compound	space group	system	experiment	method	remark	result
Hg	P63/mmc, No. 194	substitutional Cd (site 1 of 2), dopant: Cd, 2.78%	-	r2SCAN	doubtful: the cells may differ in a second way, such as a distortion that only some of them made, so their differences needn't come from the stated change	lattice parameter a 3.349 angstrom; c-axis length 11.34 angstrom; mean dopant–neighbour distance over the 12 closest atoms 3.340 angstrom; volumetric strain based on volume per atom -0.686 %
CaAg2In2 intermetallic	Fmmm, No. 69	-	-	PBEsol	-	lattice parameter a 6.084 angstrom; lattice constant b 6.103 angstrom; c-axis length 25.03 angstrom
NbOBr3	P-421m	-	a = 11.636, c = 3.953 Å (X-ray diffraction)	r2SCAN+D3(BJ)	-	lattice parameter a 11.64 angstrom; c-axis length 3.893 angstrom
GaAl5P6 (gallium aluminum phosphide)	P31m, No. 157	-	-	r2SCAN	-	lattice parameter a 6.690 angstrom; c-axis length 6.353 angstrom